Compound & Symmetry & System & Theory & Remark & Result & expt. \\
\hline
TaNb$_{3}$P$_{4}$ & C2, no. 5 & biaxially strained by +1.5% in the (001) plane & PET-OMat-S (machine-learned potential) & - & E$_{strain}$ 8.704 meV per atom; direction-averaged in-plane stress σ$_{ip}$ (positive for tension) 5.711 GPa & - \\
WPI & P-6m2 & - & PBE+D3(BJ) & - & computed E$_{gap}$ 0.00 eV & - \\
Ga2AlAs2Sb & Imm2 & -0.75% uniaxial strain along [100] & LDA & - & computed minimum direct band gap 0.469 eV & - \\
chalcopyrite zinc germanium diphosphide & - & under uniaxial strain of +0.5% in the [001] direction & PBEsol & - & ε(0) 13.8 & unstrained ZnGeP2 (chalcopyrite, I-42d): static permittivity = 11.48 \\
AlB2-type scandium diboride & - & - & PBEsol & - & volume 9.8 Å³/atom & volume = 10.08 Å³/atom (diffraction) \\
NaMgHBr2 & Pmmm & - & MACE-MPA-0 (machine-learned potential) & - & enthalpy of formation -1.16 eV/atom & - \\
ST12 germanium & - & under uniaxial strain of -1.2% in the [110] direction & PBE & - & volume 21.5 Å³/atom & unstrained Ge (P43212): volume = 20.45 Å³/atom (diffraction) \\
AgGaO2 & R3m & - & LDA & - & enthalpy of formation -1.22 eV/atom & - \\
In$_{2}$Ga$_{2}$AlAs$_{5}$ & Cm, no. 8 & ε = +1.5% along [001], all other strain components zero & r2SCAN & - & mean NN distance 2.499 Å; shortest In–X distance (X in the first shell) 2.616 Å; d$_{max}$ from In to its first coordination shell 2.654 Å & - \\
RuCuAl$_{12}$ & Amm2, no. 38 & 2.5 GPa & PBEsol & - & computed E$_{gap}$ 0.00 eV & - \\
Co2CuAl2 & I4/mmm & - & PBEsol & - & DOS near E$_{F}$ (about ±0.2 eV) 0.715 states/eV per atom; spin polarization P close to the Fermi level -53.53 %; largest local magnetic moment (spin contribution) 1.365 μB & - \\
zinc monoxide (ZnO) & - & under uniaxial strain of -1.5% in the [11-20] direction & PBEsol & without LO-TO splitting & highest Γ-point phonon frequency 534 1/cm & ZnO (P63mc): highest zone-centre phonon = 552 cm⁻¹ (the silent B1 mode, at 10 K, by inelastic neutron scattering, on a single crystal) \\
Ga$_{3}$Al$_{2}$As$_{4}$Sb & R3m, no. 160 & biaxially strained by -0.8% in the (0001) plane & PET-MAD-S 1.6 (machine-learned potential) & - & volume 23.8 Å³/atom & - \\
Ga$_{4}$P$_{2}$SbAs & Cm, no. 8 & biaxially strained by +1.2% in the (001) plane & PET-OMAD-S (machine-learned potential) & - & volume 23.0 Å³/atom & - \\
BaSc$_{2}$TiO$_{6}$ & R32, no. 155 & - & rigid-ion Morse (force field) & - & frequency of the lowest Γ-point optical mode (negative values denote imaginary frequencies) -195.5 1/cm & - \\
tetragonal PbTiO3 & P4mm & -0.8% uniaxial strain along [001] & HSE06 & - & computed minimum direct band gap 3.923 eV & - \\